Q: What does MACE-MPA-0 (machine-learned potential) give for FePtNi6 (P4/mmm, tetragonal)?
A: The average volume per atom is 11.7 Å^3/atom.

Task: estimate the PET-OMAD-S (machine-learned potential) result for TaNbN2 (P-6m2, hexagonal).
Answer: average volume per atom 10.7 Å^3/atom

Task: estimate the r2SCAN meta-GGA result for NbIr (Pmma, orthorhombic).
Answer: average volume per atom 16.0 Å^3/atom
Measurements on NbIr (P4/mmm) find a volume of 15.65 Å³/atom (diffraction).

Q: What does PET-MAD-S 1.6 (machine-learned potential) give for MoGeC2 (P3m1, trigonal) (uniaxial strain ε = +3% along [0001])?
A: The average volume per atom is 12.5 Å^3/atom.

Task: estimate the DFT-LDA result for CoAl (cobalt monoaluminide) (R-3m, rhombohedral) (remark: doubtful).
Answer: average volume per atom 11.5 Å^3/atom

Task: estimate the rev-vdW-DF2 result for Cr4OTe3Cl4 (Pmm2, orthorhombic).
Answer: average volume per atom 22.5 Å^3/atom

Q: What does PET-OMat-S (machine-learned potential) give for VNbO4 (Cmmm, orthorhombic)?
A: The average volume per atom is 11.6 Å^3/atom.

Task: estimate the r2SCAN meta-GGA result for MoTi3Nb2N6 (P4/mmm).
Answer: average volume per atom 10.1 Å^3/atom